polar orthorhombic (Pca21) HfO2 with Ba on 3.12% of the cation sites and compensating vacancies on 1.56% of the O sites, (001) film, equibiaxial strain -2%, one SQS realization, cell contents Hf31BaO63 by DFT (PBEsol) (remark: not checked against measurements) → lattice constant a 5.144 Å, unit-cell edge b 4.920 Å, c-axis length 5.138 Å
sphalerite-type Al0.83Sc0.17N with Ga occupying 8.33% of the cation sublattice, fully relaxed, single Al36Sc8Ga4N48 SQS by r2SCAN+rVV10 → lattice constant a 4.458 Å
anatase SnO2, stress-free, space group I41/amd, the ideal anatase cell's axes a ≤ b by DFT (PBEsol) → a 4.011 Å, cell parameter along the b axis 4.011 Å, cell length c 10.246 Å, V/Z 41.21 Å^3
layered hexagonal (held flat) GaN with In on 50% of the cation sites, stress-free, one quasi-random Ga24In24N48 cell by r2SCAN+rVV10 (remark: not checked against measurements) → lattice constant a 3.514 Å, c-axis length 4.831 Å
w-AlN:La with La at 33.3% of cation sites, (0001) film, equibiaxial strain +1%, one SQS realization, cell contents Al32La16N48 by r2SCAN+rVV10 (remark: not checked against measurements) → lattice constant a 3.411 Å, c-axis length 5.355 Å
Zr5RuSb3 in P63/mcm, No. 193 by DFT (r2SCAN) → a 8.692 Å, unit cell dimension c 5.869 Å
HfO2 (polar orthorhombic, No. 29) doped with Al on 12.5% of cation sites and F on 6.25% of anion sites, fully relaxed, single Hf28Al4O60F4 SQS by DFT (PBEsol) (remark: not checked against measurements; a more distorted form of the stress-free polar phase is lower) → lattice constant a 5.245 Å, unit-cell edge b 4.971 Å, c-axis length 5.034 Å
polar orthorhombic ZrO2 (Pca2₁) with N on 3.12% of anion sites, charge-compensated by vacancies on 1.56% of O sites, -2% biaxially strained (111) film, modeled with a cell of Zr32O61N2 by DFT (PBEsol) (remark: not checked against measurements) → lattice constant a 5.207 Å, unit-cell edge b 5.032 Å, c-axis length 5.058 Å
anatase TiO2 with 1 Zr for Ti in 8 formula units, stress-free, space group P-42m, the ideal anatase cell's axes a ≤ b by DFT (PBEsol) (remark: not checked against measurements) → a 3.796 Å, cell parameter along the b axis 3.796 Å, cell length c 9.721 Å, V/Z 35.01 Å^3
wurtzite GaN with Gd on 33.3% of the cation sites, stress-free, one quasi-random Ga32Gd16N48 cell by DFT (r2SCAN) (remark: not checked against measurements) → lattice constant a 3.413 Å, c-axis length 5.370 Å
wurtzite Al0.75Sc0.25N with Ga on 16.7% of the cation sites, stress-free, one quasi-random Al28Sc12Ga8N48 cell by DFT (PBEsol) → lattice constant a 3.232 Å, c-axis length 5.050 Å
w-AlN:Y with Y at 8.33% of cation sites, (0001) film, equibiaxial strain +1%, one SQS realization, cell contents Al44Y4N48 by DFT (PBEsol) (remark: not checked against measurements) → lattice constant a 3.206 Å, c-axis length 4.986 Å
anatase TiO2 with 2 Nd for Ti and 1 O vacancy in 12 formula units, lowest arrangement found, stress-free, space group P1, the ideal anatase cell's axes a ≤ b by DFT (LDA) (remark: not checked against measurements; the anatase cell is partly reconstructed) → a 3.494 Å, cell parameter along the b axis 3.603 Å, cell length c 11.112 Å, V/Z 34.65 Å^3, largest deviation of α, β or γ from 90° 5.3 degrees
rock salt AlN with Sc on 50% of the cation sites, stress-free, one quasi-random Al24Sc24N48 cell by DFT (PBEsol) → lattice constant a 4.284 Å
w-AlN:Y with Y at 16.7% of cation sites, (0001) film, equibiaxial strain -3%, one SQS realization, cell contents Al40Y8N48 by r2SCAN+rVV10 (remark: not checked against measurements) → lattice constant a 3.127 Å, c-axis length 5.195 Å
zinc blende AlN co-doped with 4.17% Zn and 2.08% V on the cation sites, fully relaxed, single Al45Zn2VN48 SQS by r2SCAN+rVV10 (remark: not checked against measurements) → lattice constant a 4.377 Å
NiAs-type IrSn in P63/mmc by DFT (r2SCAN) → a 3.9899 Å, unit cell dimension c 5.6338 Å; vs expt.: a = 3.988, c = 5.567 Å (NiAs type, 298 K)
CrB-type nickel monoboride by RPBE → a 2.974 Å, unit-cell edge length b 7.411 Å, unit cell dimension c 3.0002 Å; vs expt.: a = 2.93 Å (oC8, on the paper's own axes)
polar orthorhombic (Pca21) HfO2 with Nd on 6.25% of the cation sites and compensating vacancies on 1.56% of the O sites, (111) film at -2% biaxial strain, one quasi-random Hf30Nd2O63 cell by DFT (PBEsol) (remark: not checked against measurements) → lattice constant a 5.206 Å, unit-cell edge b 5.018 Å, c-axis length 5.071 Å
AlN with 16.7% cation-site La doping in the layered-hexagonal (h-BN-type) phase, layers held planar, Al40La8N48 SQS supercell, one configuration, coherent with wurtzite (0001) at +1% biaxial strain by DFT (LDA) (remark: not checked against measurements) → lattice constant a 3.257 Å, c-axis length 4.889 Å
polar orthorhombic (Pca21) ZrO2 with Ba on 6.25% of the cation sites and compensating vacancies on 3.12% of the O sites, (111) film, equibiaxial strain -2%, one SQS realization, cell contents Zr30Ba2O62 by DFT (r2SCAN) (remark: not checked against measurements) → lattice constant a 5.294 Å, unit-cell edge b 5.039 Å, c-axis length 5.131 Å
L12 TaRh3 by DFT (PBEsol) → a 3.8467 Å; vs expt.: a = 3.86 Å
polar orthorhombic (Pca21) HfO2 with Ce on 12.5% of the cation sites, (001) film, equibiaxial strain 0%, one SQS realization, cell contents Hf28Ce4O64 by DFT (LDA) (remark: not checked against measurements) → lattice constant a 5.218 Å, unit-cell edge b 5.032 Å, c-axis length 5.061 Å
perovskite SrTiO3 with 2 Ta substituting for Ti and 1 Sr vacancy per 4 formula units, stress-free C2 cell, most stable ordering found, pseudocubic frame with a ≤ b ≤ c by DFT (LDA) (remark: not checked against measurements) → a 3.871 Å, cell parameter along the b axis 3.885 Å, cell length c 3.903 Å, V/Z 58.71 Å^3, average inter-octahedral bond angle at the shared anions 169.0 degrees